Computed values

PBEsol predicts that a N atom occupying an O lattice site (site 4 of 4) in SrPbHf2O6 (space group Amm2, No. 38) (1 in 18) has an energy of substitution of 5.2 eV. PET-OMat-S (machine-learned potential) predicts that Fe2Cu4Al5In3 (space group C2) has an aggregate shear-wave velocity VS of 2.628 km s⁻¹ and a Debye temperature ΘD from the average sound velocity of 348.2 K. PBEsol gives the (001) surface of Ba2HfO4 (space group I4/mmm) (13.3 Å film) a valence band maximum below the vacuum level of 3.8 eV. r²SCAN+rVV10 gives a Ga atom occupying an Al lattice site (site 5 of 5) in CoPtNi3Al5 (space group P4mm, No. 99) (1 in 20) an electronic density of states near the Fermi level (within about 0.4 eV) of 0.438 states/eV per atom. PET-OMat-S (machine-learned potential) gives TaNb5Se24I2 (space group Cccm) a bulk elastic modulus of 14 GPa. LDA gives Ge2SeTe (space group Pmc21) (remark: doubtful: it includes the strain energy of another functional's geometry) an E_form of -0.1 eV/atom. r²SCAN+SOC gives NbMoSi2C4 (space group P3m1, No. 156) an electronic density of states near the Fermi level (within about 0.4 eV) of 0.442 states/eV per atom. r²SCAN+SOC gives Ba7ZrCa4Au4 (space group Fmm2, No. 42) (close pair) (remark: doubtful: it includes the strain energy of another functional's geometry) a pair interaction energy (negative = attractive) of -0.198 eV. PBEsol predicts that a Ba atom occupying a Ca lattice site (12-fold site) in Ca3Au2Zn2Sb4 (space group P-3m1, No. 164) (1 in 9) has an energy of substitution of -0.3 eV. HSE06 predicts that Mn3B4 (space group C2/m, No. 12) (remark: doubtful) has a V/N of 9 Å³ per atom. Experimentally, Mn3B4 (Immm) has a volume of 8.24 Å³/atom (diffraction). optB88-vdW gives CaPdAuAg (space group I-4m2, No. 119) a calculated band gap of 0.0 eV. PBEsol predicts that CuPtSb (space group Cmce, No. 64) has a bulk elastic modulus of 145 GPa. r2SCAN predicts that a neutral Cu-on-Ag antisite defect in AgCuAsO4 (space group I-4, No. 82) (28-atom cell) has an avg. 1NN radial relaxation around the defect (+ outward, − inward) of -0.206 Å and a displacement d_max of the most displaced host atom of 0.208 Å. SOGGA gives RbSc5Te4Se4 (space group Cm, No. 8) (remark: doubtful: it includes the strain energy of another functional's geometry) a mixing energy relative to RbSc5Te8 and RbSc5Se8 in the C2/m structure of 11.66 meV/atom. DD-PBE0 predicts that a neutral native P interstitial in CsNbP2O8 (space group C2/m, No. 12) (36-atom cell) has a calculated largest energy gap near the Fermi level of 2.920 eV, a calculated E_gap (HOMO-LUMO) of 2.010 eV, a M_tot per cell of 1 μ_B and a largest local magnetic moment (spin contribution) of 0.515 μ_B. LDA predicts that ZrSe2Br2 (space group P-1, No. 2) has a direction-averaged hole mass mh (harmonic mean) of 1.543 m_0.